DFT results

CaO2SeSn in Amm2 by DFT (PBE) → calculated E_gap 0.00 eV
boron carbide (B13C2), +0.75% biaxial strain in the (10-10) plane by DFT (PBE) → calculated E_gap 0.00 eV
yttrium orthotantalate (YTaO4) in P-4m2, at 3 GPa by GW (G0W0 from PBE) → calculated E_gap 3.80 eV; vs measured: YTaO4 (phase not stated) at ambient pressure: optical gap 5.2 eV (luminescence excitation spectrum)
BaH2Te2Ti in Pmm2, +0.75% biaxial strain in the (100) plane by DFT (PBE) → calculated E_gap 0.22 eV
CuLiS in F-43m by hybrid DFT (HSE06) → calculated E_gap 2.40 eV; vs measured: CuLiS (phase not stated): optical gap 2.0 eV (indirect transition assumed, sputtered film, optical transmission and reflection)
Al2PSb in R3m, at 2 GPa by DFT-LDA → calculated E_gap 0.36 eV
gallium monoarsenide (GaAs), +1% uniaxial strain along [111] by HSE06@PBE → calculated E_gap 1.17 eV; vs measured: unstrained GaAs (zincblende, F-43m): band gap 1.43 eV
ordered In0.5Ga0.5N in R3m, +2.25% biaxial strain in the (0001) plane by RPBE → calculated E_gap 0.27 eV; vs measured: In0.5Ga0.5N (alloy, wurtzite, P63mc): band gap 1.75 eV (film, 295 K, optical absorption)
MoSTe, nanosheet, -1.5% biaxial strain in its plane by HSE06@PBE → calculated E_gap 1.82 eV
BaSrHf2O6 in P4/mmm, +2% uniaxial strain along [010] by hybrid DFT (HSE06) → calculated E_gap 5.08 eV
ordered Cd0.5Zn0.5O in P3m1 by DFT (PBE) (remark: doubtful: so small a gap may close between the k-points) → calculated E_gap 0.04 eV
Mg2HgSeTe2 in I-4m2, +1.2% biaxial strain in the (001) plane by DFT (PBEsol) → calculated E_gap 0.74 eV
Na2OSb2Ti2 in I4/mmm, -1.2% biaxial strain in the (001) plane by DFT (PBE) → calculated E_gap 0.00 eV
Au3PtTh2 in P-6m2 by DFT (PBEsol) → calculated E_gap 0.00 eV
BInN2 in C2/m by DFT-LDA → calculated E_gap 0.23 eV
tetrafluorogermane (GeF4), nanosheet by DFT-LDA → calculated E_gap 4.73 eV
ordered Sc0.625In0.375N in Pmm2, +0.8% uniaxial strain along [010] by DFT (r2SCAN) → calculated E_gap 1.36 eV
gallium(III) phosphate (GaPO4) in I-4, +3.6% uniaxial strain along [110], other dimensions held by rSCAN → calculated E_gap 5.45 eV; vs measured: unstrained GaPO4 (P3121): band gap 7.1 eV
C2GaV in R3m, on the lattice of AlVC2 by AM05 → calculated E_gap 0.50 eV
β-BiI in C2/m by hybrid DFT (HSE06) → calculated E_gap 1.03 eV; vs measured: band gap 0.12 eV (at 316 K, by angle-resolved photoemission, on a single crystal)
zinc-blende germanium carbide, +2.4% uniaxial strain along [111] by DFT (PBE) → calculated E_gap 1.58 eV
BiGaSe2Te in R3m by vdW-DF-C09 (remark: doubtful: so small a gap may close between the k-points) → calculated E_gap 0.03 eV
TiNb2TaO8 in Pm, +3.6% biaxial strain in the (010) plane by DFT (PBE) → calculated E_gap 0.00 eV
CaO6PbTiZr in Aem2 by LDA+U → calculated E_gap 2.74 eV
MnTa in Cmmm by DFT (PBEsol) → calculated E_gap 0.00 eV
BaC2MgO6 in R-3c by HSE06@PBE → calculated E_gap 6.53 eV
NbWGeSi3 in Cm, at 2 GPa by DFT (r2SCAN) → calculated E_gap 0.00 eV
manganous iodide (MnI2), nanosheet, +2% uniaxial strain along a shortest lattice vector by DFT (PBEsol) → calculated E_gap 1.26 eV
BaPbTi2O6 in Pmm2, on the lattice of BaPbSn2O6 by DFT (PBEsol) → calculated E_gap 1.80 eV
Ir2Si in P63/mmc, at 10 GPa by DFT (PBEsol) → calculated E_gap 0.00 eV
ordered In0.6Ga0.4N in Cm by r²SCAN+D3(BJ) → calculated E_gap 0.51 eV
ZnSnN2 in R3m, +1% biaxial strain in the (0001) plane by r²SCAN+rVV10 → calculated E_gap 0.00 eV